Simulation summary

Pd3AuSn2 (P-3m1), +2% uniaxial strain along [1-100]; PW91; volume: 18.2 Å³/atom
Ba₃Al₂Si₂ (Immm), -0.5% (001) biaxial strain; PET-OMAD-S (machine-learned potential); volume: 30.0 Å³/atom; vs measured: unstrained Ba3Al2Si2 (Immm): volume = 29.86 Å³/atom (diffraction)
HfNb3WC5 (R3m), +0.5% biaxial strain in the (0001) plane; DFT-PBEsol; volume: 11.1 Å³/atom
GaBP2 (P3m1), -0.5% biaxial strain in the (0001) plane; DFT-PBEsol; volume: 15.5 Å³/atom
4H-silicon carbide, uniaxially strained by +1% along [112̄0]; MACE-MPA-0 (machine-learned potential); volume: 10.6 Å³/atom; vs measured: unstrained SiC (24-layer polytype, R3m): volume = 10.37 Å³/atom (diffraction)
MgSn₄O₅ (P6₃mc); DFT-PBEsol; volume: 17.8 Å³/atom
TmMn₃FeC (P6/mmm); DFT-PBE; volume: 12.6 Å³/atom
GeSi2O6 (C2); rigid-ion Morse (force field); volume: 13.7 Å³/atom
beryllium fluoride (Ibam); PBE+D3(BJ); volume: 11.5 Å³/atom; vs measured: BeF2 (P6222): volume = 12.43 Å³/atom (diffraction)
InGa₂AlO₆ (R3); DFT-r2SCAN; volume: 10.0 Å³/atom
BiCuSeO (P4/nmm); DFT (LDA); volume: 16.5 Å³/atom
MnPbBi (Fddd); DFT-PBE; volume: 24.3 Å³/atom